We ran GGA-PBEsol on ThSi2 (thorium disilicide) (No. 225) and found that its formation energy is 0.21 eV per atom. Experiment gives ThSi2 (I41/amd) a formation enthalpy of -166.8 kJ/mol (298 K, direct synthesis calorimetry).
When Ta2O5 (Pmmn) is calculated with MACE-MPA-0+D3(BJ) (machine-learned potential), the formation energy is -3.02 eV per atom. As measured, Ta2O5 (phase not stated) has a formation enthalpy of -486 kcal/mol (298 K).
We ran PBE+U on Na2WMn3O8 (No. 15) and found that its lattice constant a is 11.05 Å, its lattice constant b is 6.283 Å, its lattice constant c is 11.12 Å and its β of the conventional cell is 108.2 °.
We ran MACE-MPA-0 (machine-learned potential) on LaScAl2O6 (No. 121) and found that its volume is 10.4 Å³ per atom.
When YScO3 (P63/mmc) (+1.5% biaxial strain in the (0001) plane) is calculated with LAK, the energy relative to the unstrained cell is 5.227 meV/atom and the mean in-plane stress, positive in tension is 4.227 GPa.
We ran HSE06@PBE on BaAg2ZrTe4 (Cmm2) and found that its calculated band gap is 1.93 eV.
We ran GGA-PBE on InAuO (No. 67) and found that its density is 8.408 g/cm³, its mean distance to the nearest neighbour is 2.157 Å, its lattice constant a is 6.403 Å, its lattice constant b is 8.471 Å, its lattice constant c is 4.775 Å and its mean distance from the Au site to its 2 nearest neighbours is 2.034 Å.
When RbNaH2O2 (No. 6) (uniaxial strain ∥ [001]: -3%, transverse dimensions constant) is calculated with GW (G0W0@PBE), the calculated band gap is 5.27 eV.